Relaxed structures from a DFT study of GaN (P63mc) with Hg on 1.39% of the Ga sites (6.1×10²⁰ cm⁻³); periodic array of neutral dopants, at the undoped r2SCAN lattice

They can include metastable forms, forms that only their symmetry keeps from distorting, and reference structures, such as a clean host or a free molecule. Many lattices were held, and may come from another functional.

A doped cell (71 Ga, 1 Hg and 72 N atoms, net moment 1 μB), relaxed in r2SCAN on the undoped crystal's lattice:
144
Lattice="0 11.0292 0 -9.5516 5.5146 0 0 0 15.5533" pbc="T T T"
Ga -4.777 4.596 0
Ga 0 7.352 0
Ga -4.775 10.111 0
N -3.199 1.847 1.928
N -1.607 4.604 1.928
N -6.353 7.362 1.928
N -3.184 7.353 1.948
N -7.945 10.119 1.928
N -1.592 10.093 1.928
N -6.368 12.867 1.948
N -7.96 15.607 1.928
N 0 1.838 1.954
N -4.779 4.597 1.953
N 0 7.349 1.953
N -4.773 10.112 1.953
Ga 0 3.702 2.547
Ga -7.938 6.421 2.547
Ga -1.614 11.936 2.547
Ga -3.184 3.676 2.584
Ga -4.774 6.435 2.588
Ga -1.594 6.434 2.588
Ga -6.368 9.191 2.584
Ga -3.183 9.189 2.588
Ga 0 9.191 2.584
Ga -7.957 11.949 2.588
Ga -4.777 11.95 2.588
Ga -6.368 14.703 2.588
N 0 3.909 4.447
N -7.758 6.317 4.447
N -1.794 11.832 4.447
N -3.179 3.674 4.543
N -4.748 6.427 4.542
N -1.6 6.462 4.542
N -6.372 9.188 4.543
N -3.204 9.17 4.542
N 0 9.196 4.543
N -4.804 11.942 4.542
N -7.951 11.976 4.542
N -6.348 14.685 4.542
Hg 0 1.838 5.248
Ga -4.772 4.593 5.182
Ga -1.607 4.625 5.187
Ga -6.334 7.351 5.187
Ga -3.184 7.353 5.193
Ga 0 7.357 5.182
Ga -7.944 10.14 5.187
Ga -4.779 10.108 5.182
Ga -1.61 10.082 5.187
Ga -6.368 12.867 5.193
Ga -3.217 12.866 5.187
Ga -7.941 15.597 5.187
N -7.955 4.596 7.141
N -4.771 4.593 7.138
N -1.589 4.599 7.141
N -6.366 7.349 7.141
N -3.184 7.353 7.143
N 0 7.358 7.138
N -7.962 10.114 7.141
N -4.78 10.108 7.138
N -1.596 10.111 7.141
N -6.368 12.867 7.143
N -3.186 12.863 7.141
N 0 1.838 7.431
Ga -6.364 3.675 7.781
Ga -3.178 3.673 7.781
Ga 0 3.704 7.83
Ga -7.936 6.42 7.83
Ga -4.773 6.431 7.781
Ga -1.591 6.438 7.781
Ga -6.374 9.188 7.781
Ga -3.188 9.19 7.781
Ga 0 9.198 7.781
Ga -4.779 11.945 7.781
Ga -1.616 11.935 7.83
Ga -7.961 11.952 7.781
N -6.366 3.674 9.732
N -3.182 3.675 9.735
N -4.773 6.433 9.732
N -1.593 6.436 9.732
N -6.37 9.19 9.735
N -3.186 9.189 9.732
N 0 9.193 9.735
N -4.779 11.948 9.732
N -7.959 11.951 9.732
N 0 3.702 9.778
N -7.937 6.421 9.778
N -1.614 11.936 9.778
Ga 0 1.838 10.357
Ga -4.775 4.595 10.368
Ga -1.598 4.603 10.388
Ga -6.358 7.354 10.388
Ga -3.184 7.353 10.369
Ga 0 7.353 10.368
Ga -7.953 10.118 10.388
Ga -4.776 10.11 10.368
Ga -1.596 10.101 10.388
Ga -6.368 12.867 10.369
Ga -3.194 12.869 10.388
Ga -7.956 15.615 10.388
N -3.189 1.84 12.335
N 0 1.838 12.32
N -4.778 4.597 12.318
N -1.597 4.599 12.335
N -6.362 7.355 12.335
N -3.184 7.353 12.32
N 0 7.351 12.318
N -7.955 10.114 12.335
N -4.774 10.111 12.318
N -1.593 10.104 12.335
N -6.368 12.867 12.32
N -7.959 15.619 12.335
Ga -1.59 0.92 12.957
Ga -6.364 3.674 12.961
Ga -3.189 3.679 12.962
Ga 0 3.675 12.957
Ga -7.961 6.435 12.957
Ga -4.772 6.431 12.961
Ga -1.592 6.438 12.961
Ga -6.362 9.194 12.962
Ga -3.188 9.189 12.961
Ga 0 9.185 12.962
Ga -4.78 11.946 12.961
Ga -7.96 11.953 12.961
N -6.363 3.674 14.91
N -3.189 3.679 14.908
N 0 3.678 14.912
N -7.958 6.433 14.912
N -4.771 6.431 14.91
N -1.591 6.439 14.91
N -6.363 9.194 14.908
N -3.189 9.189 14.91
N 0 9.185 14.908
N -4.781 11.945 14.91
N -1.594 11.947 14.912
N -7.96 11.954 14.91
Ga -3.191 1.842 15.537
Ga 0 1.838 15.545
Ga -1.598 4.6 15.537
Ga -6.361 7.356 15.537
Ga -7.953 10.114 15.537
Ga -1.592 10.103 15.537
Ga -7.959 15.617 15.537
Ga -3.184 7.353 15.551
Ga -6.368 12.867 15.551
